β-ZrSi by SevenNet-l3i5 (machine-learned potential) -> atomic volume 17.8 Å^3/atom; vs lab value: volume = 17.49 Å³/atom (diffraction)
YNb (Pm-3m) by r²SCAN -> atomic volume 23.6 Å^3/atom
Na2CaSiO4 (I-42m) by SevenNet-0 (machine-learned potential) -> atomic volume 13.0 Å^3/atom; vs lab value: Na2CaSiO4 (P213): volume = 13.08 Å³/atom (diffraction)
ZrTaTi2Si4 (Cmmm), +0.5% strain applied along the [100] axis by PET-OMAD-S (machine-learned potential) -> atomic volume 15.4 Å^3/atom
BC2N (P2221) by MACE-MPA-0+D3(BJ) (machine-learned potential) -> atomic volume 5.9 Å^3/atom
Ta2NbTiN4 (P3m1), +0.5% equibiaxial strain in (0001) by PET-OMat-S (machine-learned potential) -> atomic volume 10.6 Å^3/atom
InGa4PAs4 (Cm) by PBEsol+D3 -> atomic volume 23.2 Å^3/atom
TiWO5 (Amm2), +3.6% equibiaxial strain in (001) by PET-OMat-S (machine-learned potential) -> atomic volume 14.2 Å^3/atom
SrAl4 (I4/mmm) by PBE -> atomic volume 22.4 Å^3/atom
Ga3Al3As2PSb3 (P31m), P31m order with 67% unlike pairs by PBE -> atomic volume 26.1 Å^3/atom
GaInO3 (R-3) by PBEsol -> atomic volume 11.2 Å^3/atom; vs lab value: GaInO3 (P63/mmc): volume = 11.42 Å³/atom (diffraction)
ordered Sn0.5Ge0.5O (P4/nmm) by optB88-vdW -> atomic volume 17.2 Å^3/atom
Cu2V4O11 (C2/m) by SevenNet-0+D3(BJ) (machine-learned potential) -> atomic volume 11.2 Å^3/atom
SrBa2F6 (P-3m1) by PBEsol -> atomic volume 18.2 Å^3/atom
ordered W0.5Mo0.5 (R3), -1.2% equibiaxial strain in (10-10) by EAM (force field) -> atomic volume 16.3 Å^3/atom
Bi4Ti3O12 (C2/m) by SevenNet-l3i5 (machine-learned potential) -> atomic volume 13.4 Å^3/atom; vs lab value: Bi4Ti3O12 (Fmmm): volume = 12.97 Å³/atom (diffraction)
InGaB2N4 (P-42m) by PBE -> atomic volume 9.4 Å^3/atom
AgI (Cmcm) by PET-MAD-S 1.6 (machine-learned potential) -> atomic volume 28.5 Å^3/atom; vs lab value: AgI (P6mm): volume = 34.45 Å³/atom (diffraction)
ordered ZrMo0.5W0.5Fe4 (P3m1) by PET-OMat-S (machine-learned potential) -> atomic volume 13.2 Å^3/atom
V2S2SeTe (P3m1) by rev-vdW-DF2 -> atomic volume 19.8 Å^3/atom
CsPbI2Br (P4/mmm) by PET-OMat-S+D3(BJ) (machine-learned potential) -> atomic volume 47.1 Å^3/atom; vs lab value: CsPbI2Br (P21/m): volume = 48.16 Å³/atom (295 K, diffraction)
MnFe3 (Pm-3m) by PBE (remark: doubtful) -> atomic volume 10.5 Å^3/atom
Ni (Fm-3m) by PBE -> atomic volume 11.0 Å^3/atom; vs lab value: volume = 10.94 Å³/atom (293 K, diffraction)
GeSi5 (P3m1), at 3 GPa by GFN1-xTB (tight binding) -> atomic volume 21.6 Å^3/atom
LaLuSc2O6 (Pm) by r²SCAN -> atomic volume 13.0 Å^3/atom
ordered Hg0.375Zn0.625S (Pm), +3% strain applied along the [010] axis by PET-OMAD-S (machine-learned potential) -> atomic volume 21.5 Å^3/atom
cubic perovskite SrHfO3 by PBE -> atomic volume 14.2 Å^3/atom
ordered Ta0.75Nb0.25C (I4/mmm), -0.75% strain applied along the [100] axis by PBEsol -> atomic volume 10.9 Å^3/atom
B1 PbTe by MACE-MPA-0 (machine-learned potential) -> atomic volume 35.4 Å^3/atom; vs lab value: volume = 33.36 Å³/atom (120 K, diffraction)
Ga2AlP3 (C2221) by GFN1-xTB (tight binding) -> atomic volume 22.1 Å^3/atom
GaAl3N4 (P-43m) by revPBE -> atomic volume 11.1 Å^3/atom
ordered PbZr0.5Ti0.5O3 (Pmm2), starting from the Pm structure by PBEsol -> atomic volume 13.6 Å^3/atom